MgScCu4 (space group F-43m, cubic), ε_[111] = -1%, uniaxial by DFT (LDA) => near-Fermi-level density of states (DOS, window half-width ≈ 0.2 eV) 0.520 states/eV per atom, strain-induced change in total energy 0.874 meV per atom, uniaxial tensile stress (negative in compression) -1.917 GPa
CaRhCu4 (space group F-43m, cubic) by vdW-DF2 (remark: doubtful: it includes the strain energy of another functional's geometry) => formation energy from the elements -0.2 eV/atom
Cu3SbTeS3 (space group R3m) by DFT-HSE06 => formation energy from the elements -0.2 eV/atom
LaScO3 (space group P-6m2, hexagonal) by DFT (LDA) => volume 18 Å³/atom; vs observed: LaScO3 (Pnma): volume 13.31 Å³/atom (diffraction)
CsLiSnBr4Cl2 (space group C2), -2% biaxial strain in the (001) plane by DFT-PBEsol (remark: without LO-TO splitting) => highest phonon wavenumber at q = 0 (without LO–TO splitting) 300 cm-1
Be3CdZn2Se6 (space group P3m1, trigonal) by DFT-HSE06 => computed smallest direct gap 2.354 eV
NbV2N (space group C2/m, monoclinic) by WC => near-Fermi-level density of states (DOS, window half-width ≈ 0.2 eV) 0.662 states/eV per atom, average vF 3.034 10⁵ m/s
AgTl2TaO4 (space group Cm, monoclinic) by DFT-HSE06 => computed band gap 3.5 eV
TaMnPt2 (space group Fmmm, orthorhombic) by DFT-HSE06 => near-Fermi-level density of states (DOS, window half-width ≈ 0.4 eV) 0.400 states/eV per atom, electron spin polarization in an energy window around EF -43.46 %, largest local magnetic moment (spin contribution) 4.102 μB
TaCoGe (space group F-43m) by DFT-PBEsol => volume 15 Å³/atom
Rb3NaAuICl2 (space group Pm, monoclinic), shear strain of +0.75% between the [100] and [010] directions by DFT-PBEsol => strain-induced change in total energy 0.037 meV per atom, shear stress τ 0.046 GPa
Ir4In4AlB (space group C2/m, monoclinic) by DFT-HSE06 => volume 17 Å³/atom